Simulation summary

- ordered ScGe0.5Si0.5 (Amm2, orthorhombic), +0.5% biaxial strain in the (001) plane: MACE-MPA-0 (machine-learned potential) energy relative to the unstrained structure 0.665 meV atom⁻¹, mean biaxial stress (tension positive) 1.132 GPa
- WC-type niobium mononitride: DFT (LDA) near-Fermi-level density of states (DOS, window half-width ≈ 0.2 eV) 0.124 states/eV per atom, modulus of rigidity (Hill average) 236.1 GPa, VRH-averaged elastic modulus E 579.3 GPa, ΔE relative to I41md -30.68 meV atom⁻¹ [observed: NbN (hexagonal epsilon-NbN, P63/mmc): shear modulus 200.5 GPa (ceramic, 300 K, ultrasonic interferometry); NbN (ε, hexagonal, P63/mmc): Young's modulus 480 GPa]
- BiNiTiO5 (P-1): DFT (r2SCAN) calculated E_g sampled on the k-grid (possibly larger than the full-zone gap, set to 0 when less than 0.1 eV) 0.37 eV
- Li6V7O14 (P-1, triclinic): DFT (r2SCAN) magnetization M 0.04 Bohr magnetons per atom
- spinel LiTi2O4 (Fd-3m, cubic): DFT (LDA) calculated band gap 0.00 eV
- ordered Na0.5Li0.5BiO3 (R3, rhombohedral): DFT (LDA) calculated band gap 0.60 eV
- LaPb2TaO6 (C2/m): DFT-PBEsol formation enthalpy -2.38 eV per atom
- NbSe2, sheet, -0.75% biaxial strain in its plane: DFT (LDA) near-Fermi-level density of states (DOS, window half-width ≈ 0.2 eV) 0.868 states/eV per atom, energy relative to the unstrained structure 1.760 meV atom⁻¹, mean normal membrane stress (tension positive) -0.999 N/m
- ScAg2Cd (Fm-3m, cubic): WC cell volume per atom 18.4 A^3/atom
- Ba2NbRuO6 (Fm-3m, cubic): DFT (r2SCAN) cell volume per atom 13.5 A^3/atom
- TaWS3Se (P3m1, trigonal): PBE+D3(BJ) formation enthalpy -0.93 eV per atom
- FeMn2 (P-3m1, trigonal): PET-OMat-S (machine-learned potential) modulus of rigidity (Hill average) 67.82 GPa, VRH-averaged elastic modulus E 174.7 GPa, elastic stiffness c11 274.7 GPa, elastic stiffness c12 98.77 GPa, elastic stiffness c13 44.38 GPa, elastic stiffness c33 311.5 GPa
- defect chalcopyrite mercury indium selenide: DFT-PBEsol calculated minimum direct energy gap 0.536 eV [observed: band gap 1.45 eV]
- wurtzite indium(III) nitride: PBE+D3(BJ) (remark: doubtful) modulus of rigidity (Hill average) 50.19 GPa, VRH-averaged elastic modulus E 133.2 GPa, elastic stiffness c11 201.6 GPa, elastic stiffness c12 102.3 GPa, elastic stiffness c13 83.66 GPa, elastic stiffness c33 212.1 GPa [observed: C12 104 GPa (wurtzite, 300 K); InN (P63mc): C11 225 GPa (film, grazing-incidence inelastic x-ray scattering), C13 108 GPa (film, grazing-incidence inelastic x-ray scattering), C33 265 GPa (film, grazing-incidence inelastic x-ray scattering)]
- ZrNb2CN2 (P-3m1, trigonal): MACE-MPA-0 (machine-learned potential) cell volume per atom 11.6 A^3/atom
- Tl2O3 (R-3c): SevenNet-0 (machine-learned potential) softest optical mode frequency at q = 0 (negative if unstable) 66.51 cm^-1
- Bi2S3 (bismuth trisulfide), two-dimensional crystal: hybrid DFT (HSE06) VBM depth below vacuum 6.42 eV
- ordered In0.75Ga0.25P (Cmmm, orthorhombic): PET-MAD-S 1.6 (machine-learned potential) formation enthalpy -0.07 eV per atom
- cubic perovskite SrCoO3 (Pm-3m): DFT-PBE magnetization M 0.52 Bohr magnetons per atom [observed: saturation moment per atom 0.5 μB (cubic perovskite)]
- SiPb (I-4m2, tetragonal): DFT-PBEsol near-Fermi-level density of states (DOS, window half-width ≈ 0.2 eV) 0.493 states/eV per atom, mean magnitude of the group velocity on the Fermi surface 11.54 10⁵ m/s
- KLi3GeO4 (P-1, triclinic), -1.5% biaxial strain in the (001) plane: DFT-PBEsol energy relative to the unstrained structure 2.500 meV atom⁻¹, mean biaxial stress (tension positive) -2.036 GPa
- LiPb2O6I (Fm-3m, cubic), -1.5% biaxial strain in the (111) plane: DFT-PBE calculated band gap 2.36 eV
- CsCl-type MgSc, -1% uniaxial strain along [110]: rVV10 near-Fermi-level density of states (DOS, window half-width ≈ 0.2 eV) 1.260 states/eV per atom, mean magnitude of the group velocity on the Fermi surface 2.993 10⁵ m/s
- Ga4P2AsSb (I-4), -0.8% biaxial strain in the (110) plane: DFT-PBE average electron effective mass 0.08 m_e
- ordered Mg0.25Zn0.75S (Pmc21, orthorhombic): PBE+D4 (remark: doubtful: it includes the strain energy of another functional's geometry) energy relative to the Pmn21 ordering 1.545 meV atom⁻¹
- ordered Mg0.75Cd0.25Te (P-43m, cubic), +2.25% shear strain between [001] and [110]: DFT-PBE average distance from each atom to its closest neighbor 2.817 angstrom, shortest Cd–neighbor distance in the first coordination shell 2.862 angstrom, first-shell Cd bond distance (max.) 2.875 angstrom
- Cu2MnNiF7 (Imma, orthorhombic): PBE+U maximum site-projected spin moment 4.510 μ_B
- ZrSSe, two-dimensional crystal, +2% biaxial strain in its plane: SevenNet-l3i5+D3(BJ) (machine-learned potential) (remark: without LO-TO splitting) highest Γ-point phonon frequency 327 cm^-1
- PbTiO2S (P4mm), at 10 GPa: DFT (r2SCAN) directionally averaged hole effective mass (harmonic mean) 0.320 m_e
- TiCu2Al (P4mm, tetragonal): DFT (r2SCAN) cell volume per atom 13.6 A^3/atom [observed: TiCu2Al (Fm-3m): volume 13.66 Å³/atom (diffraction)]
- Rb3NbO8 (I-42m, tetragonal), -0.5% biaxial strain in the (100) plane: revTPSS average electron effective mass 2.24 m_e
- HfTi2TaO8 (Imm2, orthorhombic): WC (remark: doubtful: it includes the strain energy of another functional's geometry) formation enthalpy -3.24 eV per atom